| crystal | symmetry | case | theory | remark | result | measured |
|---|---|---|---|---|---|---|
| Ag₂TaNbO₆ | R3̄, no. 148 | - | MACE-MPA-0+D3(BJ) (machine-learned potential) | - | second-order elastic constant C44 63.56 GPa; VRH Poisson's ratio 0.330; polycrystalline P-wave velocity 5.870 km/s; polycrystalline transverse sound velocity 2.954 km/s; θD from elastic constants 427.2 K | - |
| B2 MgAu | Pm3̄m, no. 221 | - | r2SCAN+rVV10 | - | second-order elastic constant C44 59.57 GPa; VRH Poisson's ratio 0.339; polycrystalline P-wave velocity 3.669 km/s; polycrystalline transverse sound velocity 1.813 km/s; θD from elastic constants 234.5 K | - |
| Ti₃Co₃GeSi₂ | P6̄, no. 174 | - | MACE-MPA-0 (machine-learned potential) | - | second-order elastic constant C44 117.0 GPa; VRH Poisson's ratio 0.322; polycrystalline P-wave velocity 6.765 km/s; polycrystalline transverse sound velocity 3.464 km/s; θD from elastic constants 488.4 K | - |
| NbTaCr₂N₂ | P4mm, no. 99 | - | PET-OMat-S (machine-learned potential) | - | second-order elastic constant C44 109.8 GPa; VRH Poisson's ratio 0.283; polycrystalline P-wave velocity 7.049 km/s; polycrystalline transverse sound velocity 3.879 km/s; θD from elastic constants 573.8 K | - |
| Ga₆N₅P | P3m1, no. 156 | - | PET-OMat-S (machine-learned potential) | - | second-order elastic constant C44 73.76 GPa | - |
| Ti₆GaPb | P6̄m2, no. 187 | - | PBE | - | second-order elastic constant C44 34.09 GPa | - |
| Ta₂WCo₉ | R3m, no. 160 | - | PET-OMat-S (machine-learned potential) | - | second-order elastic constant C44 107.6 GPa; VRH Poisson's ratio 0.277; polycrystalline P-wave velocity 5.596 km/s; polycrystalline transverse sound velocity 3.107 km/s; θD from elastic constants 452.0 K | - |
| Pb₂AlNbO₆ | P4/mmm, no. 123 | - | MACE-MPA-0 (machine-learned potential) | - | second-order elastic constant C44 98.32 GPa | - |
| TaNiSi₄ | R3̄m, no. 166 | - | MACE-MPA-0 (machine-learned potential) | - | second-order elastic constant C44 94.36 GPa | - |
| Li₂PbSb₂O₇ | I4/mmm, no. 139 | - | MACE-MPA-0 (machine-learned potential) | - | second-order elastic constant C44 75.91 GPa | - |
| NiBi₂ | P31m, no. 157 | - | MACE-MPA-0 (machine-learned potential) | - | second-order elastic constant C44 9.24 GPa; VRH Poisson's ratio 0.356; polycrystalline P-wave velocity 2.421 km/s; polycrystalline transverse sound velocity 1.145 km/s; θD from elastic constants 131.5 K | - |
| LuScAl2O6 | P4/mmm | - | SevenNet-0 (machine-learned potential) | - | second-order elastic constant C44 74.42 GPa; VRH Poisson's ratio 0.296; polycrystalline P-wave velocity 7.596 km/s; polycrystalline transverse sound velocity 4.092 km/s; θD from elastic constants 634.1 K | - |
| K₂Na₂OI₂ | I4/mmm, no. 139 | - | SevenNet-l3i5 (machine-learned potential) | - | second-order elastic constant C44 5.26 GPa | - |
| InP (indium phosphide) | P6₃mc, no. 186 | on the lattice of InAs | CHGNet 0.3.0 (machine-learned potential) | - | second-order elastic constant C44 14.06 GPa; VRH Poisson's ratio 0.311; polycrystalline P-wave velocity 3.485 km/s; polycrystalline transverse sound velocity 1.825 km/s; θD from elastic constants 196.1 K | unstrained InP (F-43m): Poisson's ratio = 0.292 (isotropic average of measured elastic constants), longitudinal speed of sound = 4.99 km/s, transverse speed of sound = 3.1 km/s; unstrained InP (cubic, F-43m): Debye temperature = 420 K (300 K) |
| TaMoN₂ | P3̄m1, no. 164 | - | MACE-MPA-0 (machine-learned potential) | - | second-order elastic constant C44 141.9 GPa | - |
| Li₄SrSe₂Br₂ | P4/mmm, no. 123 | - | SevenNet-0+D3(BJ) (machine-learned potential) | - | second-order elastic constant C44 8.36 GPa | - |
| In₂PSb | P4̄m2, no. 115 | - | PBEsol | doubtful | second-order elastic constant C44 30.53 GPa; VRH Poisson's ratio 0.318; empirically predicted hardness HV 3.306 GPa; polycrystalline P-wave velocity 3.915 km/s; polycrystalline transverse sound velocity 2.024 km/s; θD from elastic constants 217.8 K | - |
| Ta2NbN3 | R32 | - | r²SCAN | - | second-order elastic constant C44 242.8 GPa; VRH Poisson's ratio 0.212; polycrystalline P-wave velocity 7.331 km/s; polycrystalline transverse sound velocity 4.433 km/s; θD from elastic constants 660.0 K | - |
| rock-salt hafnium nitride | Fm3̄m, no. 225 | - | WC | - | second-order elastic constant C44 128.8 GPa; VRH Poisson's ratio 0.252; polycrystalline P-wave velocity 6.058 km/s; polycrystalline transverse sound velocity 3.489 km/s; θD from elastic constants 512.1 K | C44 = 150 GPa (rock salt), Poisson's ratio = 0.25 (cubic), Debye temperature = 421 K (B1, calorimetric, computed per mole of metal atoms, not per mole of all atoms, low-temperature specific heat) |
| PrTiO₂S | P4/mmm, no. 123 | - | MACE-MPA-0 (machine-learned potential) | not the ground state | second-order elastic constant C44 18.20 GPa; VRH Poisson's ratio 0.354 | - |
| NaTlF₄ | R3̄m, no. 166 | - | PET-MAD-S 1.6 (machine-learned potential) | - | second-order elastic constant C44 29.42 GPa; VRH Poisson's ratio 0.333; polycrystalline P-wave velocity 3.938 km/s; polycrystalline transverse sound velocity 1.973 km/s; θD from elastic constants 277.1 K | - |
| InN (indium nitride) | - | - | PBE | doubtful | second-order elastic constant C44 46.86 GPa; VRH Poisson's ratio 0.311; empirically predicted hardness HV 7.994 GPa; polycrystalline P-wave velocity 5.370 km/s; polycrystalline transverse sound velocity 2.813 km/s; θD from elastic constants 371.8 K | Vickers hardness = 11.2 GPa, Debye temperature = 660 K (calorimetric, fit over narrow temperature range, heat capacity Debye fit); InN (P63mc): C44 = 55 GPa (film, grazing-incidence inelastic x-ray scattering) |
| Hg₄S₃Te | P3m1, no. 156 | - | PET-MAD-S 1.6 (machine-learned potential) | - | second-order elastic constant C44 10.90 GPa; VRH Poisson's ratio 0.373; polycrystalline P-wave velocity 2.978 km/s; polycrystalline transverse sound velocity 1.340 km/s; θD from elastic constants 147.7 K | - |
| As | Pm-3m | - | PBE | - | second-order elastic constant C44 24.17 GPa; VRH Poisson's ratio 0.290; polycrystalline P-wave velocity 4.654 km/s; polycrystalline transverse sound velocity 2.531 km/s; θD from elastic constants 307.9 K | As (phase not stated): Debye temperature = 282 K (calorimetric, near 0 K, from T^3 law) |